First-principles data

GaZnSc4 (P4mm, tetragonal) / r2SCAN / density: 4.07 g/cm³ / energy above competing phases: 116 meV/atom / cohesive energy: 3.69 eV/atom / states at Fermi level: 0.61 per eV per atom
ZnCa2Li (Pmma, orthorhombic) / r2SCAN / density: 2.17 g/cm³ / energy above competing phases: 34 meV/atom / cohesive energy: 1.91 eV/atom / states at Fermi level: 0.79 per eV per atom
RbGa3S5 (I212121) / PBE0 / band gap by PBE0: 3.84 eV
CrTlCl3 (C2/c, monoclinic), double counting: following, kelvin: 600 / PBEsol+DMFT at 600 K / magnetic ions' share of the states at the poorer edge of the gap by DMFT, taken as 0 if there is no gap or a wide band sets it: 72 %
SrNi4Si4 (P42/nmc) / r2SCAN / formation energy: -0.5 eV per atom
Li3FeH5 (Imm2) / r2SCAN / density: 1.98 g/cm³ / energy above competing phases: 56 meV/atom / cohesive energy: 2.65 eV/atom
PuNa2F6 (P321, trigonal) / r2SCAN (remark: the magnetic order is undecided) / largest atomic moment: 3.55 μB / magnetisation: 0.42 T / lead of parallel spins over the best other order: 0.0 meV per magnetic atom
LuYAu2Si2 (P-6m2) / r2SCAN / bulk modulus: 106 GPa
Cu3PSe3S (Pmn21, orthorhombic) / r²SCAN+D3 / formation energy: -0.2 eV per atom
LiSrAs (P213) / r2SCAN / density: 3.43 g/cm³ / energy above competing phases: 95 meV/atom / cohesive energy: 3.20 eV/atom
NbLiN2 (Fdd2, orthorhombic) / r2SCAN / volume: 10 Å³ per atom
Sm2SCl4 (C2/c) / r2SCAN / volume: 24 Å³ per atom [experimental value: volume = 24.13 Å³/atom (diffraction)]